Simulation summary

formula & space group & system & method & remark & result & measured \\
\hline
VN & I4/mmm & - & DFT (PBEsol) & doubtful: the cell isn't fully relaxed & average volume per atom 8.5 A^3/atom & VN (Fm-3m): volume = 8.77 Å³/atom (diffraction) \\
Ba2ScNbO6 & Amm2 & -4.5% biaxial strain in the (010) plane & PET-OMat-S (machine-learned potential) & - & average volume per atom 13.8 A^3/atom & - \\
In4Ga3P6Sb & R3m & - & SevenNet-l3i5 (machine-learned potential) & - & ΔE$_f$ -0.24 eV atom⁻¹ & - \\
Pd$_3$Ni$_3$GeSi$_5$ & P4mm, #99 & uniaxial [110] strain of -2.4% & hybrid DFT (HSE06) & - & density of electronic states g(E) within roughly 0.4 eV on either side of the Fermi level 0.229 states/eV per atom; strain-induced change in total energy 6.178 meV/atom; σ$_{uniaxial}$ (tensile > 0) -6.296 GPa & - \\
Li$_3$VO$_4$ & I-43m, #217 & - & DFT (r2SCAN) & - & compression modulus 101 GPa & - \\
Hf$_6$TlGaN & F-43m, #216 & - & DFT (r2SCAN) & - & density ρ 13.31 g cm⁻³; mean nearest-neighbor separation 2.435 Å; cell parameter a 8.787 Å; average Tl-site bond length (12 nearest neighbors) 3.107 Å & - \\
BaNbP$_2$ & R-3m, #166 & - & PBEsol+DMFT & - & largest persistent d-electron local moment in the paramagnet 0.223 Bohr magnetons; max. d-shell μ$_{inst}$ 1.728 Bohr magnetons; quasi-particle mass in units of the bare band mass 1.134 & - \\
Mn$_2$CuSnS$_4$ & I-42m, #121 & - & vdW-DF-C09 & - & density of electronic states g(E) within roughly 0.2 eV on either side of the Fermi level 0.490 states/eV per atom; largest local spin magnetic moment μ$_{spin}$ 3.786 Bohr magnetons & - \\
NbVNi$_6$ & P-6m2, #187 & - & DFT (PBEsol) & - & average volume per atom 11.4 A^3/atom & - \\
MnRu$_2$Li & Fm-3m, #225 & - & DFT (r2SCAN) & not the ground state; doubtful & compression modulus 150 GPa & - \\
SrHfTeO$_6$ & P312, #149 & - & DFT (r2SCAN) & - & polycrystalline shear modulus in the Voigt-Reuss-Hill approximation 47.12 GPa; E$_{Hill}$ 122.0 GPa; C11 230.6 GPa; C12 114.3 GPa; C13 53.20 GPa & - \\
TiMo$_3$Se$_7$Te & P3m1, #156 & - & rev-vdW-DF2 & - & average volume per atom 21.4 A^3/atom & - \\
1T-HfSe$_2$ & - & +3.38% shear, axes [11-20] and [1-100] & evGW@r²SCAN & - & calculated band gap 1.39 eV & unstrained HfSe2 (P-3m1): band gap = 1.13 eV \\
ZrMo7 & P4/mmm & - & EAM (force field) & - & average volume per atom 16.2 A^3/atom & - \\
In4PAsBiSb & Pm & - & r²SCAN0 & doubtful & calculated minimum direct band gap 0.466 eV & - \\
LaGdNi4Ga2 & P-6m2 & at 8 GPa & DFT (r2SCAN) & - & density of electronic states g(E) within roughly 0.2 eV on either side of the Fermi level 0.517 states/eV per atom; near-E$_F$ spin polarization 2.68 %; largest local spin magnetic moment μ$_{spin}$ 6.825 Bohr magnetons & - \\
InGa4Sb5 & Cm & - & DFT (r2SCAN) & doubtful: the gap is so narrow that the bands may be inverted & orientationally averaged effective hole mass (harmonic average) 0.045 mₑ & - \\
H$_8$N$_2$ClF & F-43m, #216 & under 7.5 GPa pressure & WC & - & orientationally averaged effective hole mass (harmonic average) 1.356 mₑ & - \\
Mo$_2$GaC MAX phase & P6$_3$/mmc, #194 & uniaxial ε_[11-20] = +1.5%, ε$_⊥$ = 0 & optB86b-vdW & - & density of electronic states g(E) within roughly 0.2 eV on either side of the Fermi level 0.593 states/eV per atom & - \\
Au$_3$BiO$_6$ & Cmmm, #65 & - & DFT (r2SCAN) & - & average volume per atom 13.9 A^3/atom & - \\
Ruddlesden-Popper Sr$_2$MoO$_4$ & - & uniaxial [001] strain of +2% & CHGNet 0.3.0 (machine-learned potential) & - & average volume per atom 15.1 A^3/atom & - \\
Co3RuAg6Cu6 & Pm & +1% uniaxial strain along [100] & DFT (PBEsol) & - & density of electronic states g(E) within roughly 0.4 eV on either side of the Fermi level 0.702 states/eV per atom; near-E$_F$ spin polarization -46.36 %; largest local spin magnetic moment μ$_{spin}$ 1.749 Bohr magnetons; strain-induced change in total energy 0.650 meV/atom; σ$_{uniaxial}$ (tensile > 0) 1.619 GPa & - \\
Rh$_6$FeIr & P-3m1, #164 & - & DFT (PBEsol) & - & net spin moment 0.50 μ_B/atom & - \\
Zr$_4$AlIn & Pmmn, #59 & - & DFT (r2SCAN) & - & density of electronic states g(E) within roughly 0.4 eV on either side of the Fermi level 0.898 states/eV per atom; configurational energy (P-6m2 ordering taken as zero) -4.548 meV/atom & - \\
Cu$_4$In$_2$Al$_2$S$_6$TeSe & P1, #1 & - & DFT (PBEsol) & - & average volume per atom 20.7 A^3/atom & - \\
LaPd & Cmcm & - & rSCAN & - & density of electronic states g(E) within roughly 0.2 eV on either side of the Fermi level 0.743 states/eV per atom; average Fermi velocity 4.930 10⁵ m/s & - \\
Ba$_3$Mg$_4$Zn$_2$Sb$_6$ & P31m, #157 & uniaxial [11-20] strain of -0.8% & hybrid DFT (HSE06) & - & CBM effective mass 0.30 mₑ & - \\
Pt$_2$Sn$_5$ & R-3m, #166 & - & DFT (PBEsol) & - & density of electronic states g(E) within roughly 0.2 eV on either side of the Fermi level 0.387 states/eV per atom; polycrystalline shear modulus in the Voigt-Reuss-Hill approximation 30.04 GPa; E$_{Hill}$ 81.14 GPa; C11 132.9 GPa; C12 72.40 GPa; C13 69.37 GPa & - \\
HfZrPtTe$_6$ & Cm, #8 & - & r²SCAN+rVV10 & - & calculated minimum direct band gap 0.263 eV & - \\
Ba$_2$ScAuO$_6$ & Fm-3m, #225 & - & MACE-MPA-0 (machine-learned potential) & - & average volume per atom 14.2 A^3/atom & - \\
SnSeO5 & C2/c & at 6 GPa & DFT (PBEsol) & - & calculated band gap 1.98 eV & - \\
C$_4$H$_6$N$_4$O$_3$S$_2$ & P-1, #2 & under 2 GPa pressure & r²SCAN+D3(BJ) & doubtful & orientationally averaged effective hole mass (harmonic average) 4.909 mₑ & - \\